| formula | space group | system | method | result | measured |
|---|---|---|---|---|---|
| Y2Hg2In | P4/mbm | - | DFT-HSE06 | calculated bandgap 0.00 eV | - |
| Ni2ZrSi2 | I4/mmm | (001)-plane biaxial strain: -1% | TM | volume per atom 13.3 Å3/atom | unstrained Ni2ZrSi2 (I4/mmm): volume = 13.61 Å³/atom (diffraction) |
| MoBaS4 | I41/a | - | DFT-r2SCAN | volume per atom 28.6 Å3/atom | - |
| Ta5CN4 | R-3m | under 6 GPa | DFT-r2SCAN | DOS within ~0.2 eV of E_F 0.338 states/eV per atom | - |
| SbS2 | C2/m | (001)-plane biaxial strain: -3% | r2SCAN+D3(BJ) | maximum distance from S to its first-shell neighbors 2.698 Å; strain perpendicular to the (001) plane 4.358 % | - |
| MoTaTi2 | P4/mmm | - | DFT-PBEsol | volume per atom 16.1 Å3/atom | - |
| C14H14N4O4 | P-1 | - | HSE06+D3 | calculated bandgap 3.17 eV | - |
| C8H14O4 | P1 | +1% biaxial (010) strain at constant perpendicular cell length | HSE06+BSE | binding energy E_bind of the lowest momentum-direct exciton 4.144 eV; lowest bright exciton energy 5.875 eV; refractive index at 589 nm including excitonic effects 1.638 | - |